DFT results

trigonal ordered Ga0.25Al0.75As0.25Sb0.75 (P3m1) / PBEsol+D3(BJ) / shear modulus (Hill average) 28.53 GPa / Young's modulus (Hill average) 73.85 GPa / elastic constant C11 99.67 GPa / elastic constant C12 43.63 GPa / elastic constant C13 31.75 GPa / elastic constant C33 125.5 GPa
PbZrF6 (Fm-3m) / DFT-HSE06 / volume 22.5 Å³/atom
Mg6ZrTe8 (Fm-3m) / DFT-r2SCAN / lowest optical phonon at the zone centre (negative if imaginary) 35.90 cm⁻¹ / mean lattice thermal conductivity at 300 K 1.056 W/(m K) / mean lattice thermal conductivity at 300 K with a single isotope of each element 1.060 W/(m K)
monoclinic silica (SiO2) (Cc), (010)-plane biaxial strain: -0.8% / mBEEF / energy relative to the unstrained cell 0.873 meV/atom / mean in-plane stress, positive in tension -0.673 GPa
orthorhombic ordered Mg0.25Cd0.75Se0.25Te0.75 (Pmm2), uniaxial [010] strain of -1% / SCAN / calculated smallest direct gap 1.141 eV
trigonal Mo2ZrSiC4 (P3m1) / DFT-PBEsol / volume 12.7 Å³/atom
orthorhombic ZnSi (Pnma) / PET-OMat-S (machine-learned potential) / formation energy 0.27 eV/atom
rhombohedral Bi2CaS4 (R-3m) / HSE06+D3(BJ) / mean electron effective mass 0.29 m_e
LaCaCu2Ga2 (P-3m1) / optB88-vdW / density of states within about 0.2 eV of the Fermi level 0.886 states/eV per atom
orthorhombic VTiSi2 (Pmc2_1) / DFT-PBEsol / bulk modulus 171 GPa
Ga3AlP2Sb2 (Cmm2), +4.5% uniaxial strain along [001], other dimensions held / DFT-PBEsol (remark: without LO-TO splitting) / highest zone-center phonon frequency 363 cm-1
tetragonal AlInMg5 (P4/mmm) / optB86b-vdW (remark: doubtful: the k-mesh, or the interpolation on it, may be too coarse) / density of states within about 0.2 eV of the Fermi level 0.356 states/eV per atom
tetragonal ordered Cd0.5Zn0.5S (P-4m2) / DFT (LDA) / calculated band gap 1.17 eV
monoclinic ordered Cs0.25Rb0.25K0.5I (P2/m), 2 GPa / B1WC / calculated band gap 5.08 eV
Co2ZnSi (Cmmm) / DFT-HSE06 / density of states within about 0.4 eV of the Fermi level 0.355 states/eV per atom
tetragonal BiAuOSe (P4/nmm) / rVV10 / formation energy -0.59 eV/atom
rhombohedral Zn2BeMgS4 (R3m) / PET-OMat-S (machine-learned potential) / lowest optical phonon at the zone centre (negative if imaginary) 58.31 cm⁻¹ / mean lattice thermal conductivity at 300 K 8.825 W/(m K) / lattice thermal conductivity across the c axis at 300 K 10.57 W/(m K) / lattice thermal conductivity along the c axis at 300 K 5.335 W/(m K) / mean lattice thermal conductivity at 300 K with a single isotope of each element 9.202 W/(m K)
rhombohedral ordered Cd0.8Zn0.2Se0.2Te0.8 (R3m) / PET-OMat-S (machine-learned potential) (remark: without LO-TO splitting) / highest zone-center phonon frequency 179 cm-1
orthorhombic GaIn5P4Sb2 (C222), uniaxial [010] strain of +0.5% / SG4 (remark: without LO-TO splitting) / highest zone-center phonon frequency 322 cm-1
trigonal In2V3TiC2 (P3m1) / DFT-PBEsol / volume 13.3 Å³/atom
base-centered orthorhombic (BCO) TiNi, (001)-plane biaxial strain: -1% / DFT (LDA) / volume 12.7 Å³/atom; vs measured: unstrained TiNi (P21/m): volume = 13.69 Å³/atom (diffraction)
rhombohedral Ba3Sb2O8 (R-3m) / MACE-MPA-0 (machine-learned potential) / formation energy -2.27 eV/atom
InAl2P2As (Cm), on the lattice of InAl2P2Sb / DFT-HSE06 / calculated band gap 2.06 eV
K2NaLiTe2 (P-4m2) / DFT-HSE06 / calculated band gap 3.12 eV
rhombohedral Sb2S2Se (R-3m), 2 GPa / HSE06+D3 / volume 23.9 Å³/atom
Na2Hf2O5 (C2/m), +1.5% uniaxial strain along [100], other dimensions held / DFT-PBEsol / calculated band gap 3.51 eV
orthorhombic La2MgO4 (Cmce) / DD-PBE0 / calculated smallest direct gap 5.375 eV
Rh3PtGa2 (P2/m), +3% biaxial strain in the (001) plane / HISS / volume 14.2 Å³/atom
As4SiS8 (F-43m), at 0.5 GPa / PBEsol+D3 / calculated smallest direct gap 1.697 eV
tetragonal RhRuHf2 (P4/mmm) / DFT (LDA) / volume 16.2 Å³/atom
rhombohedral SnHf2N (R-3m) / mBEEF / volume 16.4 Å³/atom
rhombohedral ZnSc2O4 (R3m), 8 GPa / rigid-ion Morse (force field) / volume 11.9 Å³/atom